Computed values

In₃NAs₂ (Imm2); DFT (PBEsol); cell volume per atom 23.2 Å3/atom
RbTl2Bi (Fm-3m); DFT (PBE); cell volume per atom 35.6 Å3/atom
orthorhombic perovskite barium titanate, +2% uniaxial strain along [010]; AM05; cell volume per atom 13.2 Å3/atom [expt.: unstrained BaTiO3 (Amm2): volume 12.87 Å³/atom (diffraction)]
Li₁₀Mn₃F₁₆ (R-3m); PBE+U; cell volume per atom 10.5 Å3/atom
Ba2ZrTiO6 (P4/mmm); DFT (PBEsol); cell volume per atom 13.6 Å3/atom
ordered Ga₀.₇₅Al₀.₂₅N (P3m1), -0.5% biaxial strain in the (10-10) plane; PET-OMat-S (machine-learned potential); cell volume per atom 11.4 Å3/atom
ordered Cs₀.₇₅Rb₀.₂₅Cl (Cmmm), +1% uniaxial strain along [010]; PET-OMat-S (machine-learned potential); cell volume per atom 36.3 Å3/atom
BN (Fmm2), -1.2% uniaxial strain along [100]; rev-vdW-DF2; cell volume per atom 8.9 Å3/atom [expt.: unstrained BN (F-43m): volume 5.91 Å³/atom (diffraction)]
NaBa₄CrO₆ (Cmcm); PBE+U; cell volume per atom 18.9 Å3/atom
CuCd (Pm-3m), +1.5% biaxial strain in the (001) plane; DFT (PBEsol); cell volume per atom 15.4 Å3/atom
cubic hafnium oxide; SevenNet-l3i5+D3(BJ) (machine-learned potential); cell volume per atom 10.7 Å3/atom [expt.: volume 11.15 Å³/atom (diffraction)]
BaAlGe (P-6m2), +0.75% biaxial strain in the (0001) plane; PET-OMAD-S (machine-learned potential); cell volume per atom 27.8 Å3/atom
PbBi (Pm-3m); PET-MAD-S 1.6 (machine-learned potential); cell volume per atom 31.6 Å3/atom
Ga₂ScN₃ (P6₃mc); DFT (PBE); cell volume per atom 12.7 Å3/atom
ZrTiN2 (P4/mmm), -1.5% uniaxial strain along [001]; MACE-MPA-0 (machine-learned potential); cell volume per atom 11.0 Å3/atom
HgMn₆VO₁₂ (P-1); PBE+U; cell volume per atom 10.8 Å3/atom
TaZrRuN₃ (P-6); PET-OMat-S (machine-learned potential); cell volume per atom 11.7 Å3/atom
MgGe₂O₅ (P-1); rigid-ion Morse (force field); cell volume per atom 10.5 Å3/atom
Ge₃SSeTe (P3m1); MS2; cell volume per atom 22.6 Å3/atom
BNbC2 (R3m); DFT (PBE); cell volume per atom 10.3 Å3/atom
W₂MoO₉ (P-3m1), -1.6% uniaxial strain along [0001]; CHGNet 0.3.0 (machine-learned potential); cell volume per atom 14.3 Å3/atom
Cs₅RbF₆ (P-3m1); DFT (PBEsol); cell volume per atom 25.6 Å3/atom
InBi (R-3m); DFT-LDA; cell volume per atom 27.7 Å3/atom [expt.: InBi (P4/nmm): volume 29.88 Å³/atom (diffraction)]
zinc-blende indium phosphide (F-43m); PBE+D3(BJ); cell volume per atom 25.5 Å3/atom [expt.: volume 25.27 Å³/atom (diffraction)]